With r2SCAN, we obtain for BiTiSbO6 in P312 a volume of 13.1 Å³ per atom. With r2SCAN, we obtain for rhombohedral potassium lutetium sulfide (KLuS₂) in R3̄m, #166 (remark: without LO-TO splitting) a highest zone-center phonon of 286 cm⁻¹. As measured, it has a highest zone-centre phonon of 287 cm⁻¹ (single crystal, 300 K, Raman). Calculations on Nb2GeB2 in P-6m2 with anisotropic Eliashberg theory in r²SCAN yield a superconducting temperature by anisotropic Eliashberg theory in r2SCAN of 0.6 K. Calculations on trigonal CsSrBiO₃ in P3, #143 with DD-r²SCANH with spin-orbit coupling yield a calculated band gap of 5.09 eV. With a calculation of effective masses (r²SCAN on HSE06's structure, without spin-orbit coupling), we obtain for Mg3In2O6 in C2/m a mean hole mass of 2.51 mₑ, a density-of-states mass of the electrons of 0.31 mₑ, an electron mass in the lightest direction of 0.28 mₑ, an electron mass in the heaviest direction of 0.33 mₑ, an electrons' distance to the next band at their edge of 4.41 eV and a density-of-states mass of the holes of 4.31 mₑ. With HSE06, we obtain for rhombohedral ordered W₀.₅Mo₀.₅O₃ in R3, #146 a calculated band gap of 3.72 eV. Calculations on tetragonal SrAuGe₃ in I4mm, #107 with anisotropic Eliashberg theory in PBEsol yield a superconducting temperature by anisotropic Eliashberg theory of 0.8 K. Calculations on Pt3Al in R-3c with r2SCAN yield a formation energy of -0.72 eV per atom. In experiments on Pt3Al (P4/mbm), the formation enthalpy is -280 kJ/mol, or -0.7255 eV/atom (quoted from the de Boer 1988 and Pretorius 1991 compilations). Calculations on Rb2KZn2F7 in I4/mmm with HSE06 yield a calculated least direct gap of 8.04 eV. With an independent-particle absorption spectrum (r²SCAN, shifted to HSE06's gap), we obtain for NaMg4AlP4 in C2/m (gap: HSE06, wavelength: 450, thickness: 500) a calculated height of the onset of absorption above the band gap of 0.37 eV, a refractive index at 450 nm of 3.44 and a birefringence at 450 nm of 0.278. With r²SCAN+rVV10, we obtain for tetragonal KMnSb in P4/nmm, #129 a magnetic moment of 0.00 μB per atom. Calculations on orthorhombic LiGaAl in Cmcm, #63 (wavelength: 286, thickness: 10) with PBE, for the best-conducting or the mean polarisation yield an energy of the lowest plasmon for the best-conducting or the mean polarisation of 13.40 eV.